| Crystal | Space group | System | Method | Remark | Result | experiment |
|---|---|---|---|---|---|---|
| TaN(10-11) [P-62m]/c-BN(100) interface, lattice match 2 | - | - | r2SCAN+rVV10 | - | minimum interfacial distance 1.57 Å; dipole potential step across the interface -3.20 eV | - |
| Fm-3m Ag(110) on Cmc21 BaMgF4(010) | - | - | r2SCAN+rVV10 with HSE06 band edges | this method failed a lab check: a barrier's change between two metals on one substrate | electron injection barrier 2.75 eV; hole injection barrier 6.72 eV | - |
| cubic CuCl(110) grown on tetragonal CuAlS2(101), lattice match 2 | - | - | r2SCAN+rVV10 with HSE06 band edges | - | valence band offset (CuCl relative to CuAlS2) 0.419 eV; conduction band offset (CuCl relative to CuAlS2) -0.353 eV | - |
| hexagonal MoTe2(0001)/cubic Si(111) interface | - | - | r2SCAN+rVV10 | - | minimum interfacial distance 2.82 Å | - |
| cubic SrS(100) grown on tetragonal ZnGa2Te4(100) | - | - | r2SCAN+rVV10 with HSE06 band edges | - | valence band offset (SrS relative to ZnGa2Te4) 0.246 eV; conduction band offset (SrS relative to ZnGa2Te4) 2.12 eV | - |
| YRu2Si2 | I4/mmm | - | GGA-PBEsol | - | atomic volume 16 Å³/atom | - |
| In0.375Ga0.625As0.0625Sb0.9375/AlSb heterojunction, coherently strained to (001)-oriented In0.125Al0.875Sb | - | - | HSE06 + spin-orbit coupling | - | conduction band offset (AlSb relative to In0.375Ga0.625As0.0625Sb0.9375) 0.771 eV; valence band offset (In0.375Ga0.625As0.0625Sb0.9375 relative to AlSb) 0.445 eV; calculated energy gap of In0.375Ga0.625As0.0625Sb0.9375 0.246 eV; calculated energy gap of AlSb 1.46 eV | - |
| Pnma YAlO3(001) on Pnma NdGaO3(001), fit 2 | - | - | r2SCAN+rVV10 with HSE06 band edges | 4f levels left out | valence band offset (YAlO3 relative to NdGaO3) 0.0170 eV; conduction band offset (YAlO3 relative to NdGaO3) 1.70 eV | - |
| fcc Pt(100)/pyrite-type PdSb2(100) interface | - | - | r2SCAN+rVV10 | - | work of separation 3.04 J/m²; minimum interfacial distance 2.56 Å; contact potential difference Φ(Pt) − Φ(PdSb2) 1.11 eV | - |
| cubic InSb(111)A/orthorhombic PbBr2(001) interface | - | - | r2SCAN+rVV10 | - | minimum interfacial distance 2.66 Å | - |
| LuBO3 | P3_1 | - | r2SCAN meta-GGA | - | atomic volume 10 Å³/atom | LuBO3 (R-3c): volume 11.31 Å³/atom (diffraction) |
| Sc2B2O | P6_3/mmc | - | r2SCAN meta-GGA | - | atomic volume 10 Å³/atom | - |
| Si/Ge0.90625Si0.09375 heterojunction, coherently strained to (001)-oriented Si | - | - | HSE06 + spin-orbit coupling | - | conduction band offset (Ge0.90625Si0.09375 relative to Si) 0.343 eV; valence band offset (Si relative to Ge0.90625Si0.09375) -0.953 eV; calculated energy gap of Si 1.12 eV; calculated energy gap of Ge0.90625Si0.09375 0.513 eV | - |
| In2ClF | Pmc21 | - | r2SCAN+rVV10 | - | crystallographic density Dx 4.84 g/cm³; E_compound − E_competing phases 67 meV/atom; energy of cohesion 3.26 eV atom⁻¹ | - |
| β-Al0.25In0.25Ga1.5O3/β-AlGaO3 heterojunction, coherently strained to (−201)-oriented β-Ga2O3 | - | - | a dielectric-dependent hybrid + spin-orbit coupling | this method failed a lab check: barrier for holes | valence band offset (β-Al0.25In0.25Ga1.5O3 relative to β-AlGaO3) 0.303 eV | - |
| Zr2OsZn | Fm-3m | - | a learned potential, on a structure that the potential relaxed and DFT didn't | - | volume of the MLFF-optimized structure without DFT optimization 17.86 Å³/atom; MLFF formation energy E_form of the MLFF-optimised structure without DFT re-optimisation -0.383 eV atom⁻¹; MLIP energy above competing phases (MLIP-relaxed structure, no DFT relaxation) 62 meV/atom | - |
| C15 ScNi2(100)/ferroelectric orthorhombic HfO2(100) interface | - | - | r2SCAN+rVV10 | - | minimum interfacial distance 1.96 Å; dipole potential step across the interface -0.469 eV | - |
| rock-salt LiI(110)/hexagonal BaAgSb(11-20) interface, lattice match 3 | - | - | r2SCAN+rVV10 | - | work of separation 0.484 J/m²; minimum interfacial distance 2.73 Å; dipole potential step across the interface -0.0324 eV | - |
| Pm-3m NbIr3(100) on Fm-3m Pb(100) | - | - | r2SCAN+rVV10 | - | work of separation 3.22 J/m²; minimum interfacial distance 2.74 Å; contact potential difference Φ(NbIr3) − Φ(Pb) 1.13 eV | - |
| Mn4Fe8AlB4 | P-4m2 | - | r2SCAN meta-GGA | - | crystallographic density Dx 7.01 g/cm³; E_compound − E_competing phases 41 meV/atom; energy of cohesion 4.85 eV atom⁻¹; N(EF) 0.47 per eV per atom | - |
| fcc Cu(110)/hexagonal LiO(11-20) interface | - | - | r2SCAN+rVV10 | this method failed a lab check: work of separation | work of separation 2.01 J/m² | - |
| cubic CdSe(100) grown on orthorhombic Ba3P4(110) | - | - | r2SCAN+rVV10 with HSE06 band edges | - | valence band offset (CdSe relative to Ba3P4) -1.03 eV; conduction band offset (CdSe relative to Ba3P4) -0.709 eV | - |
| In0.4375Ga0.5625As0.9375Sb0.0625/Al0.625Ga0.375As0.4375Sb0.5625 on InP(001) | - | - | HSE06 + spin-orbit coupling | - | conduction band offset (Al0.625Ga0.375As0.4375Sb0.5625 relative to In0.4375Ga0.5625As0.9375Sb0.0625) 1.07 eV; valence band offset (In0.4375Ga0.5625As0.9375Sb0.0625 relative to Al0.625Ga0.375As0.4375Sb0.5625) -0.119 eV; calculated energy gap of In0.4375Ga0.5625As0.9375Sb0.0625 0.539 eV; calculated energy gap of Al0.625Ga0.375As0.4375Sb0.5625 1.49 eV | - |
| alpha-Ta2C | P-3m1 | partner: sapphire(0001), face: (1 1 0) | r2SCAN meta-GGA | - | work of adhesion on sapphire(0001) (r2SCAN) 1.81 J/m²; W_adh/(2γ_film) on a sapphire(0001) substrate calculated with r²SCAN 0.24; interfacial energy with sapphire(0001) (r2SCAN) 3.82 J/m² | - |